With SevenNet-0 (machine-learned potential), we obtain for a neutral Si-on-Ti antisite in ZrTiCoSi2 (space group I-4m2) (25-atom cell, from the pure elements) a defect formation energy of 1.2 eV.
With PBE, we obtain for orthorhombic Ni1 Ru3 (space group Pmmm) (remark: doubtful: it includes the strain energy of another functional's geometry) an energy of formation of 0.1 eV per atom.
With PBEsol, we obtain for the (001) surface of NaH (space group Fm-3m) (12.0 Å film) a distance between the film's outermost nuclei of 9.599 Å and a shortest distance between two atoms of 2.382 Å.
Calculations on monoclinic Mo1 S2 Se2 W1 (space group Cm) with r²SCAN+D3(BJ) (remark: doubtful) yield a mean electron mass of 0.55 electron masses.
With PBEsol, we obtain for orthorhombic Ni1 Si2 Ti1 (100) (space group Pmmn) (3.8 Å slab) a density of states within about 0.2 eV of the Fermi level of 0.746 states/eV per atom.
With r²SCAN+rVV10, we obtain for In substituting for Mo in TaMoS4 (space group P-6m2) (1 in 4) a density of states within about 0.4 eV of the Fermi level of 0.549 states/eV per atom.
With PBEsol+D3(BJ), we obtain for tetragonal Al1 In2 Sb3 (100) (space group I4̄m2) (6.9 Å slab) (remark: doubtful: the gap is so narrow that the bands may be crossed or inverted) a theoretical smallest direct gap of 0.552 eV.
With revPBE, we obtain for monoclinic Co3 Ni1 Si2 (space group P2₁/m) (remark: doubtful: it includes the strain energy of another functional's geometry) an energy of formation of -0.4 eV per atom.
Calculations on rock salt InN (001) (space group Fm3̄m) (7.0 Å slab) with PBEsol yield a mean distance to the nearest neighbour of 2.302 Å, a distance between the film's outermost nuclei of 4.610 Å and a shortest distance between two atoms of 2.299 Å.
With AM05, we obtain for fluorite-type CoSi₂ (111) (15.4 Å slab) a work function of 5.1 eV. In the lab, CoSi2 (Fm-3m) shows a work function of 4.77 eV (photoemission in ultrahigh vacuum).
Calculations on WC-type HfS (space group P6̄m2) with PBE yield a theoretical band gap of 0.0 eV.
With r²SCAN, we obtain for Zn2TiSnO6 (space group R3) (remark: doubtful: it includes the strain energy of another functional's geometry) an energy of mixing from ZnTiO3 and ZnSnO3 in the R3c structure of 12.50 meV/atom.